DFT results

- Ni₂MoGe₃(110) slab (space group Pmc2₁), 9.8 Å thick: BEEF-vdW work function Φ 4.79 eV
- ScRuNiSi₂(100) slab (space group I4̄m2), 9.6 Å thick: HSE12s work function Φ 4.58 eV
- Pt₅Zn₂Al (space group Pbam), Pd-on-Pt substitution (Pd_{Pt}) (next to 1 Al, 7 Pt and 4 Zn), substitution level 1/20: r2SCAN+SOC near-Fermi-level density of states (DOS, window half-width ≈ 0.4 eV) 0.360 states/eV per atom
- TaNb₂WS₈ (space group P6̄m2), P-on-S substitution (P_{S}) (site 3 of 4), substitution level 1/32: r2SCAN+D3(BJ) (remark: doubtful: the cells may differ in a second way, such as a distortion that only some of them made, so their differences needn't come from the stated change) near-Fermi-level density of states (DOS, window half-width ≈ 0.4 eV) 0.479 states/eV per atom
- Cr4Ru8Be3Sn (space group Pm-3m): DFT (LDA) K0 281 GPa
- Hf₂ZrSnS₈ (space group C2/m), two-dimensional (2D) nanosheet, layer number N = 1: DFT (LDA) me* 0.35 m0
- MnCo7 (space group Fm-3m), neutral Co vacancy (next to 12 Co), 32-atom cell: DFT-PBEsol near-Fermi-level density of states (DOS, window half-width ≈ 0.4 eV) 1.451 states/eV per atom, degree of spin polarisation around EF -19.81 %, total spin moment ms of the cell 47.12 μB, maximum site-projected spin moment 2.152 μB
- Na₂MnSnO₄ (space group P2/m): vdW-DF-cx near-Fermi-level density of states (DOS, window half-width ≈ 0.4 eV) 0.150 states/eV per atom, degree of spin polarisation around EF 82.30 %, maximum site-projected spin moment 4.455 μB
- Rb2NbBr2I4 (space group C2/m), Te substituting for I (3-fold site), 1 in 16: PET-OMAD-S (machine-learned potential) substitution energy E_sub 0.75 eV
- TaWV2Se8 (space group Imm2), Sb substituting for V, 1 in 4: r2SCAN+D3(BJ) near-Fermi-level density of states (DOS, window half-width ≈ 0.4 eV) 0.389 states/eV per atom, degree of spin polarisation around EF 9.78 %, total spin moment ms of the cell 3.783 μB, maximum site-projected spin moment 1.343 μB
- In₂S₂Se (space group C2/c), Hg-on-In substitution (Hg_{In}), substitution level 1/12: DFT-PBEsol near-Fermi-level density of states (DOS, window half-width ≈ 0.4 eV) 0.501 states/eV per atom
- AgHg₂BSe₄ (space group I4̄): PET-OMat-S+D3(BJ) (machine-learned potential) C44 18.60 GPa, Poisson's ratio (Voigt–Reuss–Hill average) 0.374, polycrystalline longitudinal elastic wave velocity vl 3.322 km s⁻¹, polycrystalline transverse sound velocity 1.490 km s⁻¹, θD from the mean sound velocity 173.7 K
- scandium orthoniobate (ScNbO₄) (space group C2/c), (010) slab, 5.2 Å thick: HISS (remark: doubtful: the cells may differ in a second way, such as a distortion that only some of them made, so their differences needn't come from the stated change) calculated VBM–CBM gap 5.98 eV [lab value: ScNbO4 (P2/c): optical gap 4.8 eV (from a fit with excitons, not a Tauc plot, at room temperature, by diffuse reflectance, on a powder)]
- Y5BSe4 (space group I4/m), neutral Se-on-B antisite, 40-atom cell, from the pure elements: OFR2 (remark: doubtful: it includes the strain energy of another functional's geometry) E_form -2.71 eV
- Ti₂NbPd₈(100) slab (space group C2/m), 13.2 Å thick: DFT (LDA) calculated VBM–CBM gap 0.00 eV
- CoPdZrSi₂ (space group F222): AM05 near-Fermi-level density of states (DOS, window half-width ≈ 0.4 eV) 0.638 states/eV per atom
- tetradymite Bi₂Te₂S, P-on-Te substitution (P_{Te}), substitution level 1/14: r2SCAN+D3(BJ) substitution energy E_sub 1.63 eV
- WSeTe, two-dimensional (2D) nanosheet: DFT-r2SCAN near-Fermi-level density of states (DOS, window half-width ≈ 0.4 eV) 0.233 states/eV per atom
- Sn₃Ge₁₁ (space group R3m), neutral Ge-site vacancy (V_{Ge}) (site 7 of 11), 42 atoms/cell: HISS near-Fermi-level density of states (DOS, window half-width ≈ 0.4 eV) 0.140 states/eV per atom
- Hf₄AlC₃ (space group P6₃/mmc), N-on-C substitution (N_{C}) (site 1 of 2), x_N = 4.17%: DFT-PBEsol near-Fermi-level density of states (DOS, window half-width ≈ 0.4 eV) 0.229 states/eV per atom
- Pt₂PdB(100) slab (space group Cmcm), 8.4 Å thick: DFT-r2SCAN γ_surf 1.75 J m-2
- In₇As₅Sb₂ (space group I4̄m2), neutral As on the Sb site (As_{Sb}), 28 atoms/cell: DFT-r2SCAN average outward breathing displacement of the defect's nearest neighbours -0.129 angstrom, maximum host-atom displacement 0.131 angstrom
- La₂Ag₃CuAl₄ (space group P4̄m2), neutral La on the Al site (La_{Al}) (site 1 of 3), 40 atoms/cell: vdW-DF near-Fermi-level density of states (DOS, window half-width ≈ 0.4 eV) 0.633 states/eV per atom
- AgIn₅S₄Se₄ (space group P4̄2m), neutral In-site vacancy (V_{In}) (next to 4 S), relative to the pure elements, supercell of 28 atoms: DFT (LDA) (remark: doubtful: it includes the strain energy of another functional's geometry) E_form 3.82 eV
- B₂NP(100) slab (space group P4̄m2), 7.2 Å thick: BEEF-vdW ionization potential 5.21 eV
- Fr3FeF6 (space group Fm-3m), Mn substituting for Fe, 1 in 4: DFT-r2SCAN total spin moment ms of the cell 19 μB, maximum site-projected spin moment 4.173 μB
- ordered Hf₀.₅Zr₀.₅C (space group P3̄m1), neutral Zr self-interstitial (Zrᵢ), 36 atoms/cell: vdW-DF-cx near-Fermi-level density of states (DOS, window half-width ≈ 0.4 eV) 0.215 states/eV per atom
- LiLa₂FeO₆ (space group R3̄), S-on-O substitution (S_{O}), substitution level 1/24: DFT-r2SCAN (remark: not the ground state) cell parameter a 5.515 angstrom, cell length c 13.25 angstrom, doped-site bond distance d_avg, averaged over the 2 nearest neighbours 2.188 angstrom, change in average atomic volume 3.975 %
- K₂PuCl₆ (space group C2/m): PET-OMat-S (machine-learned potential) volume 33.9 Å3/atom [lab value: volume 31.14 Å³/atom (diffraction)]
- Cs₃F₂Cl(101̄0) slab (space group P3̄m1), 7.6 Å thick: DFT-PBEsol γ_surf 0.29 J m-2
- beryllia (BeO) (space group F4̄3m), S-on-O substitution (S_{O}), substitution level 1/27: DD-RSH-CAM calculated maximum bandgap in the neighbourhood of the Fermi energy 9.025 eV, calculated energy of the lowest unoccupied state relative to the highest occupied state 9.025 eV [lab value: undoped BeO (P63mc): band gap 10.6 eV]
- LaGaTeSe (space group Pm): DFT-r2SCAN K0 52 GPa